DFT results

| Compound | Space group | System | Functional | Result | observed |
|---|---|---|---|---|---|
| cubic Ba2LaNbO6 | No. 225 | - | PBE | modulus of rigidity (Hill average) 44.13 GPa; Hill-averaged Young's modulus 118.2 GPa; c11 237.4 GPa; c12 65.28 GPa; c44 27.25 GPa | - |
| rhombohedral Li2VNbO6 | No. 148 | - | PET-OMAD-S (machine-learned potential) | modulus of rigidity (Hill average) 97.15 GPa; Hill-averaged Young's modulus 237.9 GPa; c11 276.8 GPa; c12 59.26 GPa; c13 89.73 GPa; c33 265.7 GPa | - |
| trigonal GaIn2PAs2 | No. 156 | - | PBEsol | modulus of rigidity (Hill average) 31.47 GPa; Hill-averaged Young's modulus 80.79 GPa; c11 109.0 GPa; c12 41.37 GPa; c13 34.56 GPa; c33 121.2 GPa | - |
| trigonal FeMo2 | No. 164 | P-3m1 configuration, 67% heteroatomic pairs | EAM (force field) | modulus of rigidity (Hill average) 99.83 GPa; Hill-averaged Young's modulus 256.9 GPa; c11 337.2 GPa; c12 132.9 GPa; c13 129.2 GPa; c33 351.9 GPa | - |
| cubic BaSnO3 | Pm-3m | started as Pmmm | PBEsol | modulus of rigidity (Hill average) 96.63 GPa; Hill-averaged Young's modulus 238.5 GPa; c11 283.1 GPa; c12 82.69 GPa; c44 94.31 GPa | shear modulus 99.9 GPa (polycrystal, 95% dense, ultrasonic pulse-echo), Young's modulus 244 GPa (cubic, ceramic) |
| 3C-SiC | F-43m | - | PBEsol | modulus of rigidity (Hill average) 187.8 GPa; Hill-averaged Young's modulus 439.1 GPa; c11 390.2 GPa; c12 136.7 GPa; c44 244.4 GPa | shear modulus 192 GPa (zinc blende (3C, beta), quoted earlier experiment), Young's modulus 430 GPa (β, cubic), C11 390 GPa (cubic), C12 136 GPa (3C), C44 236 GPa |
| rhombohedral SiGe | No. 146 | - | PBEsol | modulus of rigidity (Hill average) 55.53 GPa; Hill-averaged Young's modulus 135.9 GPa; c11 164.9 GPa; c12 46.52 GPa; c13 31.37 GPa | - |
| orthorhombic germanium | No. 63 | - | PBE | modulus of rigidity (Hill average) 33.66 GPa; Hill-averaged Young's modulus 82.22 GPa; ν_VRH 0.222; estimated Vickers hardness (empirical correlation) 5.082 GPa; longitudinal acoustic velocity (polycrystalline average) 4.512 km/s | Ge (Fd-3m): shear modulus 54.8 GPa, Young's modulus 128 GPa, Knoop hardness 7.65 GPa, longitudinal speed of sound 5400 m/s, or 5.4 km/s; Ge (diamond, Fd-3m): Poisson's ratio 0.27 (300 K) |
| cubic CsRbZrCl6 | No. 216 | - | PET-OMAD-S (machine-learned potential) | modulus of rigidity (Hill average) 5.83 GPa; Hill-averaged Young's modulus 15.19 GPa; c11 18.68 GPa; c12 9.89 GPa; c44 7.05 GPa | - |
| tetragonal sodium borohydride | No. 137 | - | PBEsol | modulus of rigidity (Hill average) 13.06 GPa; Hill-averaged Young's modulus 33.17 GPa; c11 47.62 GPa; c12 10.24 GPa; c13 12.51 GPa | - |
| diamond cubic silicon | - | - | PET-OMAD-S (machine-learned potential) | modulus of rigidity (Hill average) 50.73 GPa; Hill-averaged Young's modulus 127.6 GPa; c11 137.4 GPa; c12 63.03 GPa; c44 62.43 GPa; ν_VRH 0.258 | shear modulus 68.1 GPa (Voigt average of single-crystal constants), Young's modulus 179 GPa (diamond cubic, 298 K), C11 167.4 GPa (single crystal, 298 K), C12 63.94 GPa (diamond, single crystal), C44 79.6 GPa (cubic, single crystal, 298 K), Poisson's ratio 0.28 (diamond cubic, 300 K, (100) orientation) |
| rhombohedral PbSnCl4 | No. 166 | - | rev-vdW-DF2 | modulus of rigidity (Hill average) 7.70 GPa; Hill-averaged Young's modulus 20.28 GPa; c11 37.98 GPa; c12 17.57 GPa; c13 15.34 GPa | - |
| trigonal Hg4SSe3 | No. 156 | - | PET-MAD-S 1.6 (machine-learned potential) | modulus of rigidity (Hill average) 14.47 GPa; Hill-averaged Young's modulus 39.46 GPa; c11 67.33 GPa; c12 40.79 GPa; c13 33.97 GPa; c33 81.41 GPa | - |
| tetragonal Ca4BiAs | No. 107 | - | PBE+D3 | modulus of rigidity (Hill average) 27.59 GPa; Hill-averaged Young's modulus 65.64 GPa; c11 65.07 GPa; c12 16.53 GPa; c13 15.62 GPa; c33 95.52 GPa | - |
| hexagonal NbWSi | No. 189 | - | WC | modulus of rigidity (Hill average) 121.6 GPa; Hill-averaged Young's modulus 312.8 GPa; c11 403.8 GPa; c12 172.7 GPa; c13 176.0 GPa; c33 341.9 GPa | - |
| trigonal YAlN2 | No. 156 | - | SevenNet-0 (machine-learned potential) | modulus of rigidity (Hill average) 30.74 GPa; Hill-averaged Young's modulus 84.80 GPa; c11 162.2 GPa; c12 79.58 GPa; c13 98.04 GPa; c33 188.2 GPa | - |